- hcp Co [P63/mmc]: optB86b-vdW a 2.473 Å, unit-cell edge length c 3.995 Å; vs observed: a = 2.5, c = 4.1 Å (hexagonal)
- Bi2Ge3O9 [P63/m, no. 176]: SCAN shear modulus of a randomly oriented polycrystal 34.2 GPa, orientation-averaged Young's modulus 84.1 GPa, isotropic Poisson ratio ν 0.229, elastic modulus C11 111 GPa, elastic modulus C12 21.5 GPa, elastic modulus C13 32.5 GPa
- CuSe3Br [Pmna, no. 53]: r²SCAN0, Reuss's bound, as under hydrostatic pressure bulk modulus 16 GPa
- tetragonal europium orthovanadate [I41/amd, no. 141], structure relaxed at the r²SCAN level: HISS calculated band gap 4.94 eV
- delta-CsPbI3 [Pnma]: BEEF-vdW average volume per atom 50.2 Å^3/atom; vs observed: volume 44.39 Å³/atom (293 K, diffraction)
- chromium gallium carbide [P63/mmc, no. 194]: PBE+D3 a 2.843 Å, unit-cell edge length c 12.415 Å; vs observed: a = 2.884, c = 12.605 Å (powder XRD)
- Hg3Se2Br2 [C2/m, no. 12]: r2SCAN binding energy per atom relative to free atoms 1.76 eV per atom
- cerium(III) phosphate [P21/c, no. 14]: revPBE shear modulus of a randomly oriented polycrystal 41.7 GPa, orientation-averaged Young's modulus 108 GPa, isotropic Poisson ratio ν 0.300, elastic modulus C11 208 GPa, elastic modulus C12 67.5 GPa, elastic modulus C13 67.6 GPa; vs observed: shear modulus 58 GPa (polycrystal), Young's modulus 150 GPa (polycrystal)
- BaGa4Se7 [Pc]: HSE06 a 7.701 Å, lattice parameter b 6.605 Å, unit-cell edge length c 14.962 Å, β 120.80 deg; vs observed: a = 7.625, b = 6.511, c = 14.702 Å (X-ray diffraction, on the paper's own axes)
- tetragonal thallium indium diselenide: LDA a 7.860 Å, unit-cell edge length c 6.725 Å; vs observed: a = 8.075 Å
- Mo2S3 [P21/m]: MS2 a 6.133 Å, lattice parameter b 3.186 Å, unit-cell edge length c 8.657 Å, β 102.72 deg
- Heusler alloy Ru2TiGe: HSEsol calculated smallest direct gap 0.93 eV
- CdSc2S4 [Fd-3m, no. 227], structure relaxed at the r²SCAN level: DD-RSH-CAM with spin-orbit coupling calculated band gap 2.44 eV; vs observed: optical gap 2.3 eV (spinel, optical absorption)
- Li2SO4·H2O [P21, no. 4]: revPBE+D3 average volume per atom 10.0 Å^3/atom; vs observed: volume 10.33 Å³/atom (diffraction)
- La3LuSe6 [Pnnm, no. 58]: SCAN average volume per atom 27.3 Å^3/atom; vs observed: volume 26.68 Å³/atom (193 K, diffraction)
- orthorhombic PtSi [Pnma]: HSE06 average volume per atom 14.9 Å^3/atom; vs observed: volume 14.79 Å³/atom (diffraction)
- chalcopyrite silver indium sulfide: r²SCAN+D4 average volume per atom 24.3 Å^3/atom; vs observed: volume 24.16 Å³/atom (diffraction)
- CdI2-type GeI2 [P-3m1], on the r2SCAN+rVV10 structure: r²SCANh calculated band gap 2.68 eV; vs observed: band gap 2.59 eV (optical measurement)
- half-Heusler MnNiSb: PBE+D3 Mn spin magnetic moment m_s 3.56 Bohr magnetons, Ni spin magnetic moment m_s 0.31 Bohr magnetons; vs observed: ordered moment 3.85 μB (for Mn, XMCD sum rules), ordered moment 0.19 μB (for Ni, at 15 K, by polarised neutron scattering)
- PrLuSe3 [Cmcm, no. 63]: PBE a 4.048 Å, lattice parameter b 13.160 Å, unit-cell edge length c 10.000 Å; vs observed: a = 4.005, b = 12.996, c = 9.865 Å (single crystal, 193 K, single-crystal X-ray diffraction, on the paper's own axes)
- cubic Laves phase LuFe2: OFR2 Lu spin magnetic moment m_s 0.28 Bohr magnetons, Fe spin magnetic moment m_s 1.88 Bohr magnetons; vs observed: ordered moment 1.67 μB (for Fe, polarized neutron scattering)
- LiCu3TiS4 [P-43m, no. 215]: HSE06 ΔH_f -0.98 eV per atom
- marcasite-type ruthenium diantimonide: revPBE+D3 calculated band gap 0.00 eV; vs observed: band gap 0.3 eV (powder, 300 K, thermal activation of conductivity)
- diamond-cubic germanium, structure relaxed at the r²SCAN level: G₀W₀@r²SCAN calculated smallest direct gap 0.94 eV